Calculated properties

1. LaTi2Al4 (I4/mmm): DFT (PBEsol) formation enthalpy -0.4 eV per atom
2. AgGaCl3Br (P1), +1% strain applied along the [100] axis: PET-OMAD-S (machine-learned potential) min. optical phonon freq. at Γ (imag. as negative) 29.67 cm⁻¹
3. SrNi2As2 (I4/mmm), (100) in-plane biaxial strain of +1.5%: MACE-MPA-0 (machine-learned potential) strain energy per atom 3.183 meV/atom, average in-plane stress (tensile positive) 1.829 GPa
4. MgTiF6 (C2/m): DD-RSH-CAM computed minimum direct band gap 11.77 eV
5. NiAgIn4 (P4/mmm): BEEF-vdW atomic volume 24 Å^3/atom
6. antimonselite (antimony triselenide), -1% strain applied along the [001] axis: HSE06+D3 computed VBM–CBM gap 1.4 eV; vs expt.: unstrained Sb2Se3 (Pnma): band gap 1.2 eV (300 K)
7. OsIn3 (P4_2/mnm): PET-OMat-S (machine-learned potential) min. optical phonon freq. at Γ (imag. as negative) 48.85 cm⁻¹
8. Pb3MoO6 (R-3): PET-OMat-S (machine-learned potential) modulus of rigidity (Hill average) 17.51 GPa, Hill-averaged Young's modulus 48.86 GPa, second-order elastic constant C11 100.1 GPa, second-order elastic constant C12 61.91 GPa, second-order elastic constant C13 69.26 GPa, second-order elastic constant C33 100.5 GPa
9. zinc-blende boron phosphide (F-43m), -2% strain applied along the [110] axis: DFT (r2SCAN) min. optical phonon freq. at Γ (imag. as negative) 820.0 cm⁻¹, average ε∞ 8.748, directionally averaged long-wavelength refractive index 2.958; vs expt.: unstrained BP (F-43m): refractive index 3.3 (at 496 nm, 298 K, Brewster angle); unstrained BP (zinc-blende, F-43m): electronic permittivity 8.2
10. silicon dioxide (SiO2) (Cc): hybrid DFT (HSE06) computed minimum direct band gap 7.528 eV; vs expt.: SiO2 (P42/mnm): optical gap 8.75 eV (single crystal, 290 K, optical absorption threshold)
11. Ti4CuAg (P4/mmm): PBEsol+DMFT largest long-lived d-shell local moment in the paramagnetic state 0.112 Bohr magnetons, largest instantaneous d-shell magnetic moment 1.683 Bohr magnetons, quasiparticle mass enhancement 1.154
12. tantalum mononitride (TaN) (I4_1md), (001) in-plane biaxial strain of +0.8%: SevenNet-l3i5 (machine-learned potential) atomic volume 11 Å^3/atom; vs expt.: unstrained TaN (P6/mmm): volume 11.28 Å³/atom (diffraction)
13. Zn3SSe2 (I-4m2), (001) in-plane biaxial strain of +1.6%: B3LYP computed VBM–CBM gap 2.8 eV
14. MgCdZn2Te4 (R3m): DFT (PBEsol) formation enthalpy -0.5 eV per atom
15. RhNiAl2 (Cmmm): DFT (PBEsol) B0 190 GPa
16. lithium stannate (Li2SnO3) (Cmmm): rigid-ion Morse (force field) atomic volume 10 Å^3/atom
17. Mg2BN2Br (C2/c), under an applied pressure of 4 GPa: DFT (r2SCAN) (remark: without LO-TO splitting) maximum zone-center phonon frequency (no LO-TO splitting) 1801 cm⁻¹
18. Hf2Ti2O (P4/mmm), +2% uniaxial strain along [110]: DFT (PBEsol) min. optical phonon freq. at Γ (imag. as negative) 129.3 cm⁻¹
19. hcp manganese metal (P6_3/mmc): PET-OMAD-S (machine-learned potential) atomic volume 10 Å^3/atom; vs expt.: Mn (I-43m): volume 12.20 Å³/atom (diffraction)
20. Sr2CaPbTe4 (P2/m), +1.5% uniaxial strain along [001]: hybrid DFT (HSE06) computed VBM–CBM gap 2.8 eV
21. Ca2H3Br (P-3m1): DFT (PBEsol) atomic volume 14 Å^3/atom
22. In2GaAl2As5 (Imm2): evGW@r²SCAN computed VBM–CBM gap 1.6 eV
23. ZrIn3 (Fmmm): r²SCAN+SOC density of states within about 0.4 eV of the Fermi energy 0.361 states/eV per atom
24. TaNbMo2 (F-43m): DFT (PBEsol) formation enthalpy -0.1 eV per atom